Calculated properties

monoclinic MnRuIr4 in P2/m
functional: GGA-PBEsol
volume per atom: 13.5 A^3/atom

C14H10N4O4 in P-1, at 2 GPa
functional: HSE06+D3
volume per atom: 9.3 A^3/atom
experiment: C14H10N4O4 (P-1) at ambient pressure: volume 10.53 Å³/atom (298 K, diffraction)

tetragonal Al5PAs2Sb2 in I-4m2
functional: HSE06
computed min. direct gap: 1.519 eV
reciprocal of the direction-averaged inverse hole effective mass: 0.245 m_e

ZrPtNi3Pd in Cm, Cm order with 42% unlike pairs
functional: r²SCAN
mean density of states in a window of roughly ±0.4 eV centred on E_F: 0.938 states/eV per atom
energy relative to the ordered R3m structure: -7.253 meV atom⁻¹

orthorhombic ZrCoGa2 in Cmcm
functional: PET-OMat-S (machine-learned potential)
remark: without LO-TO splitting
highest Γ-point phonon frequency: 252 cm-1

orthorhombic TaZr2Ru4Ge2Si2 in Immm
functional: GGA-PBEsol
Debye temperature (elastic): 410.0 K

orthorhombic Pt5Al3 in Pbam
functional: BEEF-vdW
volume per atom: 15.0 A^3/atom

monoclinic InSe (indium monoselenide) in C2/m
functional: r2SCAN+D3(BJ)
remark: doubtful: it relaxed to a cell whose proportions differ from the given one's by over 8%
volume per atom: 26.8 A^3/atom

monoclinic Y6Ag4AlGa in C2/m
functional: r²SCAN
mean density of states in a window of roughly ±0.4 eV centred on E_F: 0.727 states/eV per atom

rhombohedral ZnGeS3 in R-3
functional: GGA-PBEsol
remark: doubtful: it relaxed to a cell whose proportions differ from the given one's by over 8%
E_f: -0.38 eV per atom

C3H6N8O6 in P-1
functional: HSE06+D3(BJ)
volume per atom: 10.1 A^3/atom
experiment: volume 10.13 Å³/atom (298 K, diffraction)

CdInAsS in R3m
functional: HSE06
computed min. direct gap: 0.912 eV
reciprocal of the direction-averaged inverse hole effective mass: 0.153 m_e